Computed values

We ran r²SCAN+rVV10 on Zr₂Co in No. 140 and found that its volume is 18.2 Å³/atom. Measurements on it find a volume of 18.62 Å³/atom (diffraction).
When TaRu3Si2 in P4/mmm is calculated with PET-OMat-S (machine-learned potential), the volume is 13.7 Å³/atom.
We ran HSE on Ti₃RhCo₅Ir₃ in No. 10 and found that its volume is 12.4 Å³/atom.
When Hf4Ta3NbN4 in I4mm is calculated with SG4, the volume is 13.8 Å³/atom.
When Sc₄SnC₂Se in No. 187 is calculated with GGA-PBEsol, the volume is 16.9 Å³/atom.
When Eu₂Co₃RuSi₄ in No. 21 is calculated with SevenNet-l3i5 (machine-learned potential), the volume is 16.0 Å³/atom.
We ran PET-OMat-S (machine-learned potential) on Rb₂Cu₂HfTe₄ in No. 12 and found that its volume is 30.3 Å³/atom.
When magnesium tetraphosphide (MgP₄) in No. 14 is calculated with r²SCAN, the volume is 19.6 Å³/atom. Experiment gives it a volume of 19.46 Å³/atom (diffraction).
We ran HSE on MgZnHf2N4 in C2 and found that its volume is 13.7 Å³/atom.
We ran r²SCAN on CaY8 in I4/mmm and found that its volume is 34.0 Å³/atom.
When LaHCl₂ in No. 63 is calculated with HSE06+D3, the volume is 23.1 Å³/atom.
We ran r²SCAN+D3(BJ) on Zr₂VS₄Te₂ in No. 8 and found that its volume is 25.2 Å³/atom.
We ran GGA-PBEsol on ZrTiMo₂C₄ in No. 12 and found that its volume is 10.6 Å³/atom.
We ran EAM (force field) on Ti₃AlCu₁₂ in No. 42 and found that its volume is 13.4 Å³/atom.
We ran r²SCAN on Ti4RuFe3 in P4/mmm and found that its volume is 13.2 Å³/atom.
We ran GGA-PBEsol on MgHfTiO₅ in No. 36 and found that its volume is 12.2 Å³/atom.
When Pb₂Sb₂O₄ICl in No. 38 is calculated with HSE, the volume is 21.1 Å³/atom.
When La₂AsBr₂ in No. 164 is calculated with r²SCAN+D3(BJ), the volume is 32.3 Å³/atom.
We ran r²SCAN on MgAgSn in No. 139 and found that its volume is 21.7 Å³/atom.
When CaZnAsH in No. 36 is calculated with r²SCAN, the volume is 17.9 Å³/atom.
We ran optB88-vdW on W₂Sn₂Te₃S₅ in No. 1 (remark: doubtful: the cells may differ in a second way, such as a distortion that only some of them made, so their differences needn't come from the stated change) and found that its volume is 25.8 Å³/atom.
We ran r²SCAN on Ti3Mo2 in R-3m and found that its volume is 16.2 Å³/atom.
We ran PET-OMat-S (machine-learned potential) on Ru₂Ni₆Si₃Ge in No. 6 and found that its volume is 11.9 Å³/atom.
When Ti4Ag4Cu4AlGa3 in P-43m is calculated with PET-OMAD-S (machine-learned potential), the volume is 14.7 Å³/atom.
We ran MS-PBEl on α-Ta2C in P-3m1 and found that its volume is 13.7 Å³/atom. When it is measured, the volume is 13.77 Å³/atom (293 K, diffraction).
When LaBrI₂ in No. 63 is calculated with r²SCAN+D3(BJ), the volume is 37.3 Å³/atom.
We ran GGA-PBEsol on NbAu₄ in No. 166 and found that its volume is 17.1 Å³/atom.
When Sc₂HfPd₃Ge₃ in No. 38 is calculated with r²SCAN, the volume is 17.0 Å³/atom.
We ran TM on Mn₂IrPtSn₂ in No. 115 and found that its volume is 19.0 Å³/atom.
We ran r²SCAN on MnPt₂Al₄ in No. 166 (remark: doubtful) and found that its volume is 15.4 Å³/atom.
We ran PET-OMAD-S (machine-learned potential) on Ti₂ZnAl₃ in No. 10 and found that its volume is 15.3 Å³/atom.
We ran GGA-PBEsol on BaSr₂In₃ in No. 123 and found that its volume is 33.5 Å³/atom.